Crystal, Symmetry, Case, experimental value, Functional, Remark, Result
Ag2Ba2HfSe5, "C2/m, no. 12", -, -, r2SCAN+rVV10, -, formation energy -1.5 eV/atom
CdCu2Se4Si, "Pmn2_1, no. 31", -, -, DFT-HSE06, -, theoretical least direct gap 1.58 eV; theoretical band gap with spin-orbit coupling 1.53 eV
Nb2O8ZnZr, "P2, no. 3", -, -, r2SCAN+rVV10, -, "electrons' distance to the next band at their edge 0.26 eV; holes' least distance to the next band, among the states near their edge 0.17 eV; hole mass in the lightest direction 2.34 mₑ; hole mass in the heaviest direction 9.35 mₑ; distance from the holes' edge to the other spin's 0.00 eV; holes' distance to the next band at their edge 0.38 eV"
BCuHg2Se4, "I-4, no. 82", Cd in an interstitial position (Cd_i), -, a hydrogen-like model (on r2SCAN's band mass), a hydrogen-like estimate, "defect's donor level by HSE06, below the conduction-band bottom 0.00 eV; defect's deepest level by HSE06, from the nearer band edge 0.01 eV"
N3TiZr2, "Immm, no. 71", -, -, DFT-PBEsol, -, density 6.83 g/cm³; energy above competing phases 56 meV/atom; states at Fermi level 0.37 per eV per atom
Tb2Tl, P63/mmc, no spin, -, DFT-r2SCAN, 4f levels left out, theoretical band gap 0.0 eV
CuS3SrY, "Pnma, no. 62", -, -, DFT-HSE06, -, theoretical least direct gap 2.28 eV; theoretical band gap with spin-orbit coupling 2.28 eV; density 4.25 g/cm³; energy above competing phases -50 meV/atom
KLiO5Si2, "P2_1, no. 4", -, -, DFT-HSE06, -, theoretical band gap 6.6 eV
CNSOF5, P-1, (001) surface, -, r2SCAN+rVV10, -, surface energy 0.1 J/m2
La3OTi, "Pm-3m, no. 221", -, -, r2SCAN+rVV10, -, shear modulus 33 GPa; Young's modulus 84 GPa
GdSiTa, "P4/nmm, no. 129", -, -, DFT-r2SCAN, -, largest atomic moment 7.27 μB; magnetisation 1.42 T; size of the spin polarisation at Fermi level 36 %; lead of parallel spins over the best other order 19 meV per magnetic atom
Te3Zr, "P2_1/m, no. 11", "scheme: MBD-FI, parts: layers", -, HSE06+MBD-FI (on r2SCAN+rVV10's structures), -, exfoliation energy in HSE06+MBD-FI 25.88 meV/Å²
OSc3Sn, "Cmcm, no. 63", -, -, r2SCAN+rVV10, -, net magnetic moment 0.0 μB/atom
Ta7Mo, Cmmm, -, -, DFT-r2SCAN, -, net magnetic moment 0.0 μB/atom
Be2CuGaTe4, "I-42m, no. 121", -, -, HSEsol, -, formation energy -0.4 eV/atom
Bi2InPu, "P4/mmm, no. 123", -, -, DFT-r2SCAN, -, density 11.40 g/cm³; energy above competing phases 18 meV/atom; cohesive energy 2.98 eV/atom; states at Fermi level 0.82 per eV per atom
cubic BaMoO3, -, (100) facet, -, DFT-r2SCAN, "on the BaO side of (100), next to Ba and O", energy of H2's fragments side by side in r2SCAN 0.18 eV
orthorhombic perovskite GaO3Y, -, -, -, "derived from HSE06, and from the study of self-trapping (r2SCAN, with the carrier's self-interaction removed), with any spin-orbit correction", -, "theoretical band gap, with any spin-orbit shift, less the depth of the self-trapped hole's level 4.03 eV"
CaNiSi3, "Cmmm, no. 65", -, -, DFT-r2SCAN, -, net magnetic moment 0.0 μB/atom
CaGa2Se4, "Fddd, no. 70", (112) facet, -, DFT-r2SCAN, -, surface energy 0.4 J/m2
NPtZr3, "Cmcm, no. 63", -, -, DFT-r2SCAN, -, formation energy -1.4 eV/atom
BeTe2Zn, "I-42d, no. 122", "(110) facet, slab: large", -, the study of adsorption in HSE06 (starting from r2SCAN+rVV10's structures), -, adsorption energy of H2O by HSE06 -1.01 eV
MoN2, "P-6m2, no. 187", -, -, DFT-r2SCAN, -, shear modulus 218 GPa; Young's modulus 541 GPa
Cu2Ge2Th, "C2/m, no. 12", -, -, DFT-r2SCAN, -, density 9.53 g/cm³; energy above competing phases -53 meV/atom; cohesive energy 4.82 eV/atom; states at Fermi level 0.21 per eV per atom
NdFe12B6, R-3m, -, -, DFT-r2SCAN, -, volume 11 Å³/atom
rutile GeO2, P42/mnm, -, band gap 4.68 eV (rutile), DFT-HSE06, -, theoretical band gap 3.8 eV
ErHSi, "Cmcm, no. 63", (001) facet, -, DFT-r2SCAN, -, work function 3.5 eV
Sc5Si3, "P6_3/mcm, no. 193", H in an interstitial position (H_i), -, DFT-r2SCAN, -, binding energy of one added H atom 1.02 eV; volume that one added H atom takes up -2.5 Å³; change of the cell's net moment with one H atom added 0.00 μB
Ge3KP3, "Pmc2_1, no. 26", -, -, DFT-r2SCAN, -, formation energy -0.3 eV/atom
In4Se4Sn, "Pa-3, no. 205", Li in an interstitial position (Li_i), -, a hydrogen-like model (on r2SCAN's band mass), a hydrogen-like estimate, "defect's donor level, below the conduction-band bottom 0.01 eV; defect's deepest level, from the nearer band edge 0.01 eV"
zircon-type O4PSc, "I4_1/amd, no. 141", start: r²SCAN, "optical gap 7.5 eV (powder, exciton peak in VUV luminescence excitation spectrum)", GW (G0W0 from r2SCAN), -, theoretical band gap 8.0 eV
wurtzite-derived Mg2N3Sb, -, -, -, a search for surface states (r2SCAN), may differ on a face or cut of like energy, theoretical semilocal surface band gap 1.96 eV